DFT results

Calculations on the (010) surface of AgZnGaTe3 (Cm) (8.7 Å film) with HSE06 yield a calculated smallest direct gap of 2.187 eV.
With r²SCAN, we obtain for W substituting for Sb in SnSb2Te4 (R-3m) (1 in 8) (remark: doubtful: it includes the strain energy of another functional's geometry) a substitution energy of 1.6 eV.
With PBEsol, we obtain for a (001) film of PdNi (about 9 Å thick ({311} on the underlying cubic axes), with Cu for the outermost Pd) a net moment of 0.4 μB per atom.
Calculations on Sb substituting for Si (8-fold site) in Ru5Si3 (Pbam) (1 in 12) with LAK yield a density of states within about 0.4 eV of the Fermi level of 0.668 states/eV per atom.
Calculations on Sb substituting for S (site 1 of 4) in Nb2MoVS8 (P-6m2) (3.12% Sb) with PBEsol+DMFT yield a largest lasting moment of a d shell in the paramagnet of 0.544 μB and a largest instantaneous moment of a d shell of 1.829 μB.
Calculations on BaTaIr (No. 129) with PBEsol yield a density of states within about 0.4 eV of the Fermi level of 0.895 states/eV per atom.
With r²SCAN, we obtain for Be on a lattice site (12-fold site) in A15 Cr (1 out of 32) a substitution energy of 0.0 eV.
With PBEsol, we obtain for ordered ZrSe₀.₂₅S₀.₇₅ (No. 5) an energy of formation of -1.7 eV per atom.
Calculations on post-perovskite MgGeO3 (Cmcm) with DD-RSH-CAM yield a calculated band gap of 6.4 eV. In experiments on MgGeO3 (Pbca), the optical gap is 5.68 eV (polycrystal, 295 K, diffuse reflectance).
With HSE06, we obtain for the (010) facet of FeGaGe (No. 70) (4.3-Å-thick slab) a net moment of 0.9 μB per atom.
With PBEsol, we obtain for the (110) facet of BeCN₂ (No. 122) (8.1-Å-thick slab) a surface energy of 0.3 J/m².
Calculations on NbRh2Zn (I4/mmm) with PBEsol yield a volume of 14 Å³ per atom.
With HSE06, we obtain for the (101̄1) facet of SrTiO₃ (No. 148) (13.3-Å-thick slab) a calculated smallest direct gap of 4.765 eV. When bulk SrTiO3 (cubic perovskite) is measured, the smallest direct gap is 3.75 eV (298 K, Gamma-Gamma).
With PBEsol, we obtain for the (100) surface of FePdP (P4/nmm) (7.2 Å film) a work function of 4.7 eV.
With HSE06, we obtain for the (100) surface of BaMgY2O5 (Immm) (5.6 Å film) a calculated band gap of 3.1 eV.
With r²SCAN, we obtain for AgCdGaTe₃ (No. 8) an energy of formation of -0.4 eV per atom.
With PET-OMat-S (machine-learned potential), we obtain for Ca incorporated on the Ba sublattice (site 2 of 2) in Ba₃Sc₂BiO₉ (No. 164) (1 out of 6) a substitution energy of 0.3 eV.
Calculations on a neutral Zr-on-Pd antisite defect in ZrPdAg (No. 194) (pure-element reservoirs, 36-atom supercell) with HSE06 (remark: doubtful: it includes the strain energy of another functional's geometry) yield a defect formation energy of 3.0 eV.
Calculations on Si substituting for In (4-fold site) in MgSnIn4S8 (R3m) (1 in 8) with r²SCAN yield a density of states within about 0.4 eV of the Fermi level of 0.160 states/eV per atom.
With PBEsol, we obtain for the (010) facet of NaSnF₂Br (No. 11) (6.1-Å-thick slab) a calculated smallest direct gap of 3.594 eV.
Calculations on Mn incorporated on the W sublattice in WV₂O₆ (No. 136) (1 out of 4) with r2SCAN+rVV10 yield a substitution energy of 0.6 eV.
With r²SCAN, we obtain for Sc₃Hf₃MnBi₂ (No. 189) a density of states within about 0.4 eV of the Fermi level of 0.705 states/eV per atom, a spin polarisation near the Fermi level of 27.94 % and a largest spin moment on one atom of 2.355 μB.
With HISS, we obtain for Sc₅In₂Al (No. 139) a calculated band gap of 0.0 eV.
Calculations on a neutral native Rb interstitial in CsRbLi₄Sb₂ (No. 25) (32 atoms/cell) with PBEsol (remark: doubtful) yield a net spin moment of the cell of 0.248 μB and a largest spin moment on one atom of 0.007 μB.
Calculations on Nb₆WCN₆ (No. 8) with r²SCAN yield a lattice constant a of 17.97 Å, a lattice constant b of 2.947 Å and a lattice constant c of 5.861 Å.
With LDA, we obtain for the (110) facet of Zr₂Ni₂GaSb (No. 122) (6.3-Å-thick slab) a work function of 4.1 eV.
With r2SCAN+rVV10, we obtain for Co incorporated on the Sn sublattice in Cu₂ZnSnS₄ (No. 82) (1 out of 5) a net spin moment of the cell of 1.066 μB and a largest spin moment on one atom of 2.044 μB.
Calculations on Ag incorporated on the Nb sublattice in NbO (No. 221) (1 out of 12) with PBEsol yield a substitution energy of 3.5 eV.
Calculations on the (101̄0) facet of TiTaAl (No. 194) (15.8-Å-thick slab) with r²SCAN yield a surface energy of 2.5 J/m².
Calculations on Zr₂TiSiO₈ (No. 35) with HSE06 yield a calculated widest gap near the Fermi level of 3.865 eV and a calculated gap between filled and empty levels of 3.865 eV.
With r²SCAN, we obtain for ordered Hf₀.₅Ti₀.₅N (No. 166) a density of states within about 0.4 eV of the Fermi level of 0.399 states/eV per atom.
Calculations on Zn substituting for Si in Mg3Y3PtSi2 (P31m) (1 in 12) with r2SCAN+D3(BJ)-ATM+SOC yield a substitution energy of 1.5 eV.